Computed values

| formula | symmetry | system | method | mean atomic volume [Å^3/atom] | experiment |
|---|---|---|---|---|---|
| Hf2Pt2ZnHg | #12 | - | HSE | 18.0 | - |
| Pb3SnSTe3 | R3m | +1% uniaxial strain along [0001] | HSE | 32.0 | - |
| RbMg4P3 | #123 | - | GGA-PBEsol | 23.9 | - |
| TiSi2C3 | #186 | +2% uniaxial strain along [0001] | GGA-PBEsol | 11.3 | - |
| TaNbSi3As | Cm | - | GGA-PBEsol | 16.3 | - |
| BeZn3SeS3 | #25 | - | r2SCAN+D3(BJ) | 18.6 | - |
| Ca2Au | #139 | - | SCAN | 29.2 | - |
| β-cristobalite SiO2 | #122 | +1% uniaxial strain along [110] | PET-MAD-S 1.6+D3(BJ) (machine-learned potential) | 14.7 | unstrained SiO2 (P3221): volume 13.03 Å³/atom (diffraction) |
| fluorite-type NiSi2 | - | +2.4% biaxial strain in the (111) plane | HSE | 13.4 | unstrained NiSi2 (Fm-3m): volume 13.17 Å³/atom (diffraction) |
| V4MgC2Sb | #187 | - | SevenNet-0 (machine-learned potential) | 13.5 | - |
| HfPtS4 | P-3m1 | -1% biaxial strain in the (0001) plane | DFT-LDA | 18.9 | - |
| MgY2Cu | #99 | - | AM05 | 23.5 | - |
| YIn5Bi2O14 | C2/m | - | r²SCAN | 12.9 | - |
| RbCaH2F | #123 | +1.6% uniaxial strain along [100] | N12 | 17.9 | - |
| Hf2GeS4Se2 | #8 | -1% uniaxial strain along [010] | r2SCAN+rVV10 | 23.2 | - |
| Li2MgBr2Cl2 | Cmmm | - | HSE | 21.6 | - |
| SrZnSi | #194 | - | PET-OMat-S (machine-learned potential) | 24.3 | - |
| Cd4SSe2Te | #121 | - | r²SCAN | 29.4 | - |
| La3P2Se | #12 | - | vdW-DF3-opt2 | 27.4 | - |
| VCrW | #107 | - | optB86b-vdW | 13.4 | - |
| Mo5Ir | Cmmm | - | HSE | 15.3 | - |
| MoNi2 | Cmcm | - | r²SCAN | 12.0 | - |
| MnIr3 | #221 | - | MACE-MPA-0 (machine-learned potential) | 14.1 | - |
| Li2TiN2 | P-3m1 | - | rev-vdW-DF2 | 8.9 | - |